DFT results

compound; space group; case; theory; theoretical lowest direct band-gap energy E_dir [eV]; experiment
ScCuS2; P3m1; -2.4% uniaxial strain along [0001]; PBEsol; 1.484; unstrained ScCuS2 (P3m1): smallest direct gap = 2.3 eV (optical absorption)
tin dioxide (SnO2); C2/c; -; HSE06@PBE; 2.749; SnO2 (P42/mnm): band gap = 3.64 eV
magnesium indium oxide (MgIn2O4); Fd-3m; on the lattice of CdIn2O4; PBE+D3; 1.535; -
MgAg6Cl8; Fm-3m; -; PBE; 1.164; -
rocksalt silver bromide; Fm-3m; -; LDA; 2.236; AgBr (phase not stated): smallest direct gap = 4.44 eV (4.2 K, exciton peak plus binding energy, optical absorption)
ordered Zn0.5Hg0.5S; P-4m2; -; HSE06@PBE; 1.582; -
WMoSe2Te2; P3m1; -; rev-vdW-DF2; 1.122; -
GaAlN2; Cm; -; HSE06@PBE; 4.244; -
Ba2LaNbO6; C2/m; -; PBE; 3.215; -
ordered Hf0.5Zr0.5O2; P4/mmm; -; PBE; 3.361; -
ordered CuGa0.5Al0.5O2; P-3m1; on the lattice of Cu2InAlO4; PBEsol+U; 1.995; -
SnWO5; Pmc21; +3% biaxial strain in the (100) plane, other dimensions held; HSE06; 4.249; -